formula, symmetry, theory, remark, result, experiment
CoGe13Si17P, P1, DFT-r2SCAN, -, principal component of the electric field gradient at the cobalt site 4.55 ×10²¹ V/m²; EFG asymmetry (Co) 0.54; unsigned quadrupole coupling constant (QCC) of Co 46.2 MHz; highest nuclear quadrupole resonance frequency of cobalt 9.59 MHz; principal component of the electric field gradient at the phosphorus site -6.28 ×10²¹ V/m²; EFG asymmetry (P) 0.19, -
CePu4Co3, P4/mbm, DFT-r2SCAN, -, μ_0M_s 0.023 T; spin polarization of the density of states at the Fermi level -23 %, -
YPtAg, P-1, DFT-r2SCAN, -, density of states at the Fermi energy 0.42 per eV per atom, -
FrRbSO4, P3m1, r2SCAN + SOC, -, valence-band spin splitting 20 meV; conduction band spin-splitting energy 0.00 meV, -
MnCo5, Cmmm, DFT-r2SCAN, -, reflectivity (450 nm) 57 %; reflectivity (550 nm) 59 %; reflectivity (633 nm) 63 %; reflectivity (650 nm) 64 %, -
CuPdScO4, Imma, DFT-HSE06, -, computed min. direct gap 1.09 eV; computed Eg (with SOC) 0.79 eV; computed SOC-corrected minimum direct gap 1.08 eV, -
Pu(SeO3)2, P21/c, r2SCAN shifted to the HSE06 gap, -, photon energy hν at the 1 per micron onset of direct absorption 2.79 eV; computed onset energy in excess of the band gap Eg 0.07 eV; photon energy hν at the 10 per micron onset of direct absorption 3.69 eV; α_dir(589 nm) 0.00 per μm; maximum theoretical PV efficiency for a 0.5-micrometer-thick absorber (direct absorption only) 6.9 %, -
La3Rh4Sb4, Immm, DFT-r2SCAN, -, La 5d orbital occupancy per atom 2.1; La 5d-band center vs. EF (occupied states) -2.46 eV; La 4f orbital occupancy per atom 0.2; La 4f-band center vs. EF (occupied states) -1.69 eV; Rh 4d orbital occupancy per atom 8.5; Rh 4d-band center vs. EF (occupied states) -2.44 eV, -
Li3Ca2RuO6, C2/m, DFT-r2SCAN, -, energy separation to the next valence band of the same spin 0.04 eV, -
Rb2ReBr4F2, C2/m, r2SCAN+rVV10, -, first-neighbor distance r(Re–F) 1.96 Å; first-neighbor distance r(Re–Br) 2.52 Å; first-neighbor distance r(Rb–F) 2.83 Å, -
Y2RuGaC, P4/mmm, DFT-r2SCAN, -, absorptive part of the interband relative permittivity at 3 eV 12; absorptive part of the interband relative permittivity at 5 eV 6.2, -
Ca3Au8Si3, C2/m, DFT-r2SCAN, "metallic, and in good metals electrons carry most of the heat", "K/G 2.99; speed of sound (longitudinal) 3.45 km/s; transverse wave speed cT 1.66 km/s; Debye sound velocity vD 1.87 km/s; θD 207 K; κph,min 0.52 W/(m K)", -
2H-WTe2, P63/mmc, GW (G₀W₀@r2SCAN), -, computed min. direct gap 1.33 eV; quasiparticle renormalization factor Z at the VBM 0.75; quasiparticle weight at the conduction band minimum 0.76; computed Eg (with SOC) 1.04 eV; computed SOC-corrected minimum direct gap 1.08 eV, "WTe2 (1T' monolayer, Pmn21): band gap 0.06 eV (monolayer, film, doped, ARPES)"
ordered Sc3In0.75Al0.25, P4/mmm, DFT-r2SCAN, -, Sc 3d orbital occupancy per atom 1.8; Sc 3d-band center vs. EF (occupied states) -1.06 eV; In 5s orbital occupancy per atom 1.2; In 5s-band center vs. EF (occupied states) -5.90 eV; In 5p orbital occupancy per atom 2.9; In 5p-band center vs. EF (occupied states) -1.92 eV, -
La5B2N6, C2/m, DFT-r2SCAN, -, "ε1 at 633 nm 6.5; optical dielectric constant (imaginary part, 633 nm) 2.9", -
C6H5N3OS, P21, r2SCAN+rVV10 shifted to the HSE06 gap, -, photon energy hν at the 1 per micron onset of direct absorption 3.53 eV; computed onset energy in excess of the band gap Eg 0.02 eV; photon energy hν at the 10 per micron onset of direct absorption 3.53 eV; α_dir(589 nm) 0.00 per μm; maximum theoretical PV efficiency for a 0.5-micrometer-thick absorber (direct absorption only) 1.2 %, -